When monoclinic S<sub>2</sub>Se<sub>2</sub>Y<sub>3</sub> (C2/m) is calculated with DFT (PBEsol), the N(E) within ~0.2 eV of E<sub>F</sub> is 0.347 states/eV per atom.
We ran LMBJ on trigonal F<sub>6</sub>Mn<sub>2</sub>Sr (P-31m) and found that its net magnetization is 1.11 μ_B/atom.
When monoclinic ordered Mg<sub>0.25</sub>Hg<sub>0.25</sub>Zn<sub>0.5</sub>Te<sub>0.25</sub>Se<sub>0.75</sub> (Cm) (biaxially strained by -1.5% in the (001) plane) is calculated with DFT (PBEsol), the V/N is 25.9 Å3/atom.
When tetragonal Hf<sub>2</sub>Ir<sub>2</sub>Zn (P4/mbm) is calculated with MS0 (remark: doubtful: it includes the strain energy of another functional's geometry), the ΔH<sub>f</sub> is -0.64 eV/atom.
When orthorhombic O<sub>6</sub>PbPdPt<sub>2</sub> (Cmmm) is calculated with r2SCAN meta-GGA, the V/N is 12.5 Å3/atom.
When orthorhombic MnV<sub>11</sub> (Immm) is calculated with AM05, the N(E) within ~0.4 eV of E<sub>F</sub> is 1.447 states/eV per atom.
We ran HSEsol on trigonal STe<sub>2</sub>Zn<sub>3</sub> (P3m1) (under uniaxial strain of +0.5% in the [1-100] direction) and found that its calculated band-gap energy is 1.08 eV.
We ran HSE06 hybrid DFT on rhombohedral Br<sub>3</sub>I<sub>3</sub>Rb<sub>2</sub>Zr (R-3m) (under 3 GPa pressure) and found that its volumetric strain is -17.20 %.
We ran M06-SX on rhombohedral Cd<sub>6</sub>S<sub>5</sub>Te (R3) and found that its calculated band-gap energy is 1.93 eV.
When tetragonal C<sub>5</sub>TaTi<sub>4</sub> (I4/m) (with the lattice vectors of Zr<sub>4</sub>TaC<sub>5</sub>) is calculated with revTPSS, the N(E) within ~0.2 eV of E<sub>F</sub> is 0.268 states/eV per atom.
When Ba2Bi2O7 (C2/m) (-3.6% biaxial strain in the (010) plane, other dimensions held) is calculated with r²SCAN-L, the calculated band-gap energy is 1.34 eV.
We ran HSE06+D3 on triclinic C<sub>10</sub>H<sub>6</sub>Te<sub>2</sub> (P-1) (biaxially strained by -1.2% in the (001) plane) and found that its calculated band-gap energy is 2.72 eV.
When orthorhombic Au<sub>4</sub>CoGa (Cmmm) is calculated with PBEsol+DMFT, the maximum dynamically screened moment of a d shell in the paramagnetic state is 1.625 μ_B, the largest instantaneous d-shell magnetic moment is 1.851 μ_B and the quasiparticle mass enhancement is 5.469.
When orthorhombic ordered Sn<sub>0.25</sub>Ge<sub>0.75</sub>Se<sub>0.75</sub>Te<sub>0.25</sub> (Amm2) (biaxially strained by +2% in the (100) plane) is calculated with DFT-LDA, the reflectivity at 589 nm is 71.16 %, the index of refraction at 589 nm is 4.108, the extinction coefficient k at 589 nm is 5.557, the index of refraction at 193 nm is 1.174 and the extinction coefficient k at 193 nm is 2.039.
We ran HSE06+D3 on tetragonal CS<sub>2</sub> (P4<sub>2</sub>/mnm) (biaxially strained by +0.75% in the (001) plane) (remark: doubtful) and found that its directional harmonic mean hole mass ⟨1/m<sub>h</sub>*⟩⁻¹ is 1.164 m₀.
We ran DFT (PBEsol) on ThCr2Si2-type Co<sub>2</sub>NpSi<sub>2</sub> (remark: not the ground state) and found that its elastic tensor component C<sub>13</sub> is 120.8 GPa, its elastic tensor component C<sub>33</sub> is 266.6 GPa, its elastic tensor component C<sub>44</sub> is 118.9 GPa, its maximum local spin moment is 3.144 μ_B, its Voigt-Reuss-Hill Poisson ratio ν<sub>VRH</sub> is 0.264 and its aggregate compressional wave velocity V<sub>P</sub> is 5.488 km s⁻¹.
When monoclinic AuCs<sub>2</sub>CuTe<sub>2</sub> (C2/m) is calculated with HSE06 hybrid DFT, the calculated lowest direct band-gap energy E<sub>dir</sub> is 2.472 eV.
We ran optB88-vdW on BiGaCl6 (R-3) (remark: doubtful) and found that its directional harmonic mean hole mass ⟨1/m<sub>h</sub>*⟩⁻¹ is 1.604 m₀.
We ran rVV10 on triclinic C<sub>13</sub>H<sub>12</sub>N<sub>2</sub>O<sub>2</sub> (P-1) (under 1 GPa pressure) and found that its calculated band-gap energy is 2.09 eV.
In experiments on Cl (Cmce), the highest zone-centre phonon is 540 cm⁻¹ (15 K, Raman spectroscopy). We ran r²SCAN+D3(BJ) on orthorhombic Cl (Cmce) (remark: without LO-TO splitting) and found that its ω<sub>max</sub>(Γ) is 504 cm-1.
In experiments on MgBr2 (P-3m1), the band gap is 8.2 eV. When MgBr2 (I-42d) is calculated with SCAN, the calculated lowest direct band-gap energy E<sub>dir</sub> is 5.010 eV.
When trigonal MoNbTe<sub>8</sub>W<sub>2</sub> (P3m1) is calculated with HSE06 hybrid DFT (remark: doubtful: it includes the strain energy of another functional's geometry), the ΔH<sub>f</sub> is -0.27 eV/atom.
When monoclinic Al<sub>5</sub>NbTi<sub>6</sub> (P2/m) (under 8 GPa pressure) is calculated with LAK, the N(E) within ~0.4 eV of E<sub>F</sub> is 0.695 states/eV per atom.
We ran DFT (PBEsol) on trigonal CoHf<sub>3</sub>Ni<sub>2</sub>Si<sub>3</sub> (P3m1) (under uniaxial strain of +3% in the [0001] direction) and found that its N(E) within ~0.2 eV of E<sub>F</sub> is 0.653 states/eV per atom, its E(ε) − E(0) is 5.970 meV atom⁻¹ and its applied uniaxial stress (σ > 0 for tension) is 3.772 GPa.
We ran SOGGA on tetragonal CoMn<sub>4</sub>Ni<sub>15</sub> (P4/mmm) and found that its N(E) within ~0.4 eV of E<sub>F</sub> is 1.154 states/eV per atom, its spin polarization around the Fermi energy is -9.27 % and its maximum local spin moment is 3.165 μ_B.
When orthorhombic ordered Sr<sub>0.5</sub>Ca<sub>0.5</sub>MgZnGe<sub>2</sub> (C222) (under uniaxial strain of -1% in the [001] direction) is calculated with r2SCAN meta-GGA, the cell parameter a is 6.188 angstrom, the lattice constant b is 11.13 angstrom, the c is 6.100 angstrom, the crystal density is 4.725 g/cm3, the average nearest-neighbor distance is 2.733 angstrom and the minimum first-shell distance around Ca is 3.304 angstrom.
When orthorhombic C<sub>2</sub>H<sub>3</sub>P (Cmc2<sub>1</sub>) is calculated with vdW-DF2, the directional harmonic mean hole mass ⟨1/m<sub>h</sub>*⟩⁻¹ is 2.494 m₀.
We ran BEEF-vdW on cubic CrRu<sub>3</sub> (Pm-3m) (under uniaxial strain of +2.4% in the [001] direction) and found that its N(E) within ~0.2 eV of E<sub>F</sub> is 1.166 states/eV per atom, its average band velocity magnitude at E<sub>F</sub> is 4.095 10⁵ m/s, its E(ε) − E(0) is 5.786 meV atom⁻¹ and its applied uniaxial stress (σ > 0 for tension) is 5.577 GPa.
When trigonal S<sub>2</sub>TaTe<sub>2</sub>Zr (P3m1) is calculated with r²SCAN+D3(BJ), the V/N is 24.7 Å3/atom.
We ran SevenNet-0 (machine-learned potential) on tetragonal Fe<sub>2</sub>NbV<sub>3</sub> (P4/mmm) (remark: doubtful: it relaxed to a cell whose proportions differ from the given one's by over 8%) and found that its lowest optical-branch frequency at the BZ center (negative for an imaginary mode) is 70.27 cm-1.
We ran r2SCAN meta-GGA on FrAgSnCl2F4 (C2) (+1.6% biaxial strain in the (001) plane) (remark: doubtful) and found that its directional harmonic mean hole mass ⟨1/m<sub>h</sub>*⟩⁻¹ is 6.412 m₀.
We ran HSE06 hybrid DFT on RbHg2ScTe4 (I222) (+0.75% shear strain between [010] and [100]) and found that its calculated lowest direct band-gap energy E<sub>dir</sub> is 2.371 eV, its directional harmonic mean hole mass ⟨1/m<sub>h</sub>*⟩⁻¹ is 1.369 m₀, its E(ε) − E(0) is -0.361 meV atom⁻¹ and its stress in shear is 0.070 GPa.